Task: estimate the r2SCAN result for As substituting for Te (next to 1 Cd and 3 Zn) in Cd3Zn4S3Te4 in R3m (1 in 12).
Answer: lattice constant a 4.191 Å, lattice constant c 73.74 Å, mean distance from the doped site to its 4 nearest neighbours 2.452 Å and change in volume per atom -1.718 %

Task: estimate the HSE06+D3 result for monoclinic SnSSe in C2/m, No. 12.
Answer: calculated band gap 1.61 eV
In experiments on SnSSe (alloy, P-3m1), the band gap is 1.59 eV (nanostructure, diffuse reflectance).

Task: estimate the r²SCAN+D3(BJ) result for sulfur on the bromine site (S(Br)) in a sheet of RhTeBr (1 in 12) (remark: doubtful).
Answer: electron affinity 5.06 eV

Task: estimate the BEEF-vdW result for the (010) facet of orthorhombic Sn₅In in Cmmm, No. 65 (21.6 Å film) (remark: doubtful).
Answer: surface energy 0.43 J/m²

Q: What does PBEsol give for orthorhombic Al₂IrCoO₈ in Immm, No. 71?
A: The density of states within about 0.4 eV of the Fermi level is 0.433 states/eV per atom, the spin polarisation near the Fermi level is -21.96 % and the largest spin moment on one atom is 0.509 μB.

Task: estimate the r2SCAN result for the (101) surface of RbCaF3 in P4/mbm (14.5 Å film).
Answer: ionization potential 7.86 eV

Q: What does LDA give for platinum on the ruthenium site (Pt(Ru)) (site 1 of 4) in trigonal RhRu₄ in P3̄m1, No. 164 (12.5% Pt)?
A: The density of states within about 0.4 eV of the Fermi level is 1.036 states/eV per atom.

Task: estimate the HSE06 result for the (010) facet of double perovskite NiMnIn₂O₆ (8.0 Å film).
Answer: calculated band gap 2.56 eV

Task: estimate the MACE-MPA-0 (machine-learned potential) result for a neutral Zr vacancy (13-fold site) in Sc3ZrO in Cm (30-atom cell, from the pure elements).
Answer: formation energy 1.84 eV

Task: estimate the HISS result for the (101̄0) facet of trigonal Co₃Zr₂Hf in P3̄m1, No. 164 (7.7 Å film).
Answer: density of states within about 0.2 eV of the Fermi level 0.346 states/eV per atom, spin polarisation near the Fermi level 23.51 % and largest spin moment on one atom 1.716 μB

Task: estimate the r²SCAN+D3(BJ) result for monoclinic AgCaTeI in C2/m, No. 12.
Answer: mean electron effective mass 0.31 electron masses

Task: estimate the vdW-DF2 result for the (101̄0) facet of trigonal Al₂GaScO₆ in P3̄m1, No. 164 (5.4 Å film).
Answer: ionization potential 6.69 eV